{"compound": "tetragonal RuRh2", "space_group": "I4/mmm", "method": "r2SCAN+rVV10, from the optical spectrum", "plasma frequency ω_p of the free electrons [eV]": 8.53}
{"compound": "B20 manganese silicide", "method": "r2SCAN, Reuss's bound at 300 K", "Reuss bulk modulus K_R at 300 K (r2SCAN) [GPa]": 169.5, "experiment": "bulk modulus 167 GPa (X-ray diffraction in a diamond anvil cell)"}
{"compound": "monoclinic ordered SnSe0.5S0.5", "space_group": "P21/c", "method": "r2SCAN+rVV10", "density [g/cm³]": 5.58, "energy relative to the most stable decomposition products [meV per atom]": 3, "energy of cohesion [eV per atom]": 3.67}
{"compound": "monoclinic Ca2Ti3O8", "space_group": "C2/m", "method": "r2SCAN+U+rVV10", "average volume per atom [Å^3/atom]": 12.2}
{"compound": "tetragonal Hg2SnSiP4", "space_group": "I-4", "method": "r²SCAN", "calculated band gap E_g [eV]": 0.78}
{"compound": "orthorhombic Fe3Zn10", "space_group": "Fmm2", "method": "r2SCAN+DMFT at 600 K with a fixed double counting, paramagnetic, with an assumed rate for phonons", "ρ(T = 600 K) calculated within DMFT [μΩ cm]": 193}
{"compound": "tetragonal Sr5Bi2O2", "space_group": "P4/mmm", "method": "perturbation theory (r2SCAN)", "ion-clamped dielectric constant passed to AMSET": 7.4}
{"compound": "monoclinic As2TeSe2", "space_group": "C2/m", "method": "Boltzmann equation in r2SCAN+rVV10", "off-diagonal share of the lattice thermal conductivity at 300 K from r2SCAN Boltzmann transport [%]": 11.71, "κ_L anisotropy (max/min) at 300 K from the r²SCAN phonon BTE": 5.04, "worst-direction phonon thermal conductivity k_ph at 300 K (Boltzmann transport, r2SCAN) [W/mK]": 0.54, "average phonon broadening relative to mode frequency at 300 K from the BTE with the r2SCAN functional [%]": 5.09, "average κ_L at 300 K (BTE, r2SCAN) [W/mK]": 1.39}
{"compound": "BaMgTe2", "space_group": "Pnma", "method": "HSE", "calculated band gap E_g [eV]": 1.95}
{"compound": "orthorhombic tetraindium triselenide", "space_group": "Pnnm", "method": "GGA-PBEsol", "average volume per atom [Å^3/atom]": 27.0}
{"compound": "cubic Co3Ir", "space_group": "Pm-3m", "method": "r²SCAN", "average volume per atom [Å^3/atom]": 12.1}
{"compound": "tetragonal BeCdSi2P4", "space_group": "I-4", "method": "r2SCANh", "ΔE_f [eV per atom]": -0.34}
{"compound": "1T-hafnium(IV) telluride", "method": "r2SCAN+D4, from the Fermi surface", "average Drude plasma frequency [eV]": 0.91}
{"compound": "monoclinic YVO2(SeO3)2", "space_group": "P21/c", "method": "r2SCAN's bands fitted to HSE06's (with spin-orbit coupling)", "energy gap E_g of the band structure used, at the HSE06+SOC level [eV]": 4.15}
{"compound": "ZrNb2C3", "space_group": "Immm", "method": "r²SCAN", "superconducting gap variation across the Fermi surface (r2SCAN, SOC-corrected where applicable) [%]": 31, "intrinsic London penetration depth from r²SCAN, with any correction for spin-orbit coupling [nm]": 43, "intrinsic coherence length ξ_0 (r²SCAN, SOC-corrected where applicable) [nm]": 62, "r2SCAN λ⟨ω²⟩ with spin-orbit correction where applied [meV²]": 1253, "logarithmic moment ω_log of the Eliashberg spectral function at the r2SCAN level, after any spin-orbit correction [meV]": 28.1, "depairing critical current density in the clean limit [MA/cm²]": 89.3}
{"compound": "Cu3ZnV4O14", "space_group": "P1", "method": "Boltzmann equation in r2SCAN+U", "relative contribution of phonon coherences to the lattice thermal conductivity at 300 K (BTE, r2SCAN+U) [%]": 42.50, "r2SCAN+U average phonon linewidth-to-frequency ratio at 300 K [%]": 5.7}